DFT results

Formula & Symmetry & System & Method & Result & lab value \\
\hline
InAlO3 & No. 161 & (11-20) surface plane & r2SCAN & surface energy 1.52 J/m2 & - \\
TlInS2-II & - & - & PBEsol & shear modulus 25 GPa; Young's modulus 66 GPa & - \\
ZnInN2 & No. 122 & - & r²SCAN+rVV10, from the Fermi surface & mean plasma frequency 4.29 eV & - \\
WNiB & No. 189 & - & r²SCAN, with independent particles & film's extinction coefficient k at 365 nm 2.89; film's refractive index n at 365 nm 3.21 & - \\
ordered Hg0.125Zn0.875Te & No. 216 & wavelength: 670, thickness: 2500, diameter: 30, bias: 5, gap: HSE06, bands: semilocal & AMSET (on r²SCAN's bands) & mobility of electrons in the photodiode 725.8 cm²/(V s); mobility of holes in the photodiode 63.9 cm²/(V s) & - \\
In2WN4 & P4122 & - & r²SCAN+rVV10 & density 8.57 g/cm³; cohesive energy 4.85 eV/atom & - \\
Cs2Au3 & No. 71 & - & r²SCAN+rVV10 & resistivity times mean free path 33.8 10⁻¹⁶ Ω m²; resistivity times mean free path, along the best axis 24.1 10⁻¹⁶ Ω m²; resistivity times mean free path, along the worst axis 147.2 10⁻¹⁶ Ω m²; spin polarisation of the current, negative for the minority spin 0.00 % & - \\
MnZrF6·5H2O & No. 5 & - & PBEsol+U & electronic permittivity 2.38; lowest optical vibration 68 cm⁻¹; highest vibration at Γ, with the longitudinal shift 3535 cm⁻¹; largest principal refractive index 1.56; largest principal Born charge of Zr 4.97 e & - \\
Au4Be3 & No. 229 & - & PBEsol & volume 13.8 Å³/atom & - \\
SrCdSi & No. 216 & (110) surface plane & r²SCAN+rVV10 & surface energy 0.70 J/m2 & - \\
Ca3Cr2Si3O12 & Ia-3d & - & r²SCAN+U & formation energy -3.15 eV/atom & formation enthalpy -6034.6 kJ/mol (uvarovite, 298 K) \\
CaZrSb & I4/mmm & (001) surface & r2SCAN & surface energy 0.45 J/m2 & - \\
MgAl3NOF12 & No. 8 & - & the Bethe-Salpeter equation for an X-ray absorption spectrum (on r²SCAN's bands) & cross-section at the first peak of the N K edge by the Bethe-Salpeter equation 16.8 Mb & - \\
ordered In0.5Ga0.5S & No. 160 & bands: hse06, direction: fastest, kelvin: 300, field: 100, length: 50 & ensemble Monte Carlo (on r²SCAN's valleys corrected by HSE06) & mean velocity of electrons over their first 50 nm at 100 kV/cm 1.44 10⁷ cm/s; electron mobility along the field by Monte Carlo 370 cm²/(V s) & - \\
NaInSb2 & No. 29 & - & r²SCAN+rVV10 & net magnetic moment 0.00 μB/atom & - \\
Hf27N26 & No. 225 & - & r2SCAN & mean ε2 of the transitions between bands from 800 to 2500 nm 58.2; mean absorption of a small sphere in water from 700 to 1350 nm 2.2 μm² per μm³; mean absorption of a small sphere in water from 400 to 700 nm 43.8 μm² per μm³ & - \\
α-Zr & - & - & r2SCAN & shear modulus 41 GPa; Young's modulus 108 GPa & shear modulus 36.8 GPa, Young's modulus 96 GPa (hcp) \\
Tl2AgBrCl2 & No. 139 & - & r2SCAN & volume 30.1 Å³/atom & - \\
YSnS2 & R-3m & - & r²SCAN+rVV10 & density 4.12 g/cm³; energy above competing phases 214 meV/atom; cohesive energy 4.92 eV/atom; states at Fermi level 0.17 per eV per atom & - \\
Al5SiAs4 & No. 82 & - & r2SCAN & least plasma energy over polarisations 2.69 eV; ratio of the second-greatest to the greatest of the three principal plasma energies 0.97; share of sunlight that a flat surface absorbs 71 %; transmittance of daylight through a film 200 nm thick 35 %; plasmonic quality −ε1/ε2 at 555 nm 0.00; reflectance at 555 nm 22 % & - \\
BaFe2Ge2 & No. 139 & - & r2SCAN & formation energy -0.23 eV/atom & - \\
HfRhBi & No. 186 & - & r²SCAN+rVV10 & density 12.78 g/cm³; energy above competing phases 351 meV/atom; cohesive energy 5.41 eV/atom; states at Fermi level 0.56 per eV per atom & - \\
BaCu2O4 & No. 88 & - & r²SCANh & net magnetic moment 0.00 μB/atom & - \\
Rb7Na6Cu30Au14 & No. 123 & - & r2SCAN & density 8.43 g/cm³; energy above competing phases 68 meV/atom; cohesive energy 3.19 eV/atom; states at Fermi level 0.24 per eV per atom & - \\
Ir3Si2 & No. 164 & - & r2SCAN & formation energy -0.68 eV/atom & - \\
W3Te2S4 & Fmm2 & - & r²SCAN+rVV10 & calculated least direct gap 1.36 eV & - \\
Ba2Se7O16 & No. 1 & - & HSE06 & calculated least direct gap 4.63 eV; calculated band gap with spin-orbit coupling 4.56 eV & - \\
Na4MoO5 & P21/c & - & r2SCAN & volume 11.8 Å³/atom & Na4MoO5 (P-1): volume 12.72 Å³/atom (diffraction) \\
La2GeP2O2 & P-4m2 & - & r²SCANh & calculated least direct gap 0.96 eV; calculated band gap with spin-orbit coupling 0.93 eV; density 5.32 g/cm³; energy above competing phases 109 meV/atom & - \\
Cs5SiAs3 & No. 189 & - & r2SCAN & volume 47.5 Å³/atom & Cs5SiAs3 (Pnma): volume 38.42 Å³/atom (diffraction) \\
γ-Y2Si2O7 & P21/c & - & Boltzmann equation in r²SCAN & share of the lattice thermal conductivity that is tunnelling between modes at 300 K by the Boltzmann equation in r2SCAN 6.47 %; ratio of the best direction's lattice thermal conductivity to the worst's at 300 K by the Boltzmann equation in r2SCAN 1.23; lattice thermal conductivity in its worst direction at 300 K by the Boltzmann equation in r2SCAN 5.33 W/(m K); mean width of the phonons, as a share of their frequency, at 300 K by the Boltzmann equation in r2SCAN 1.78 %; mean lattice thermal conductivity at 300 K by the Boltzmann equation in r2SCAN 5.87 W/(m K) & Y2Si2O7 (C2/m): thermal conductivity 5.4 W/(m K) (295 K) \\
LiBeP & No. 129 & - & r²SCAN+rVV10 & volume 12.9 Å³/atom & volume 13.15 Å³/atom (diffraction) \\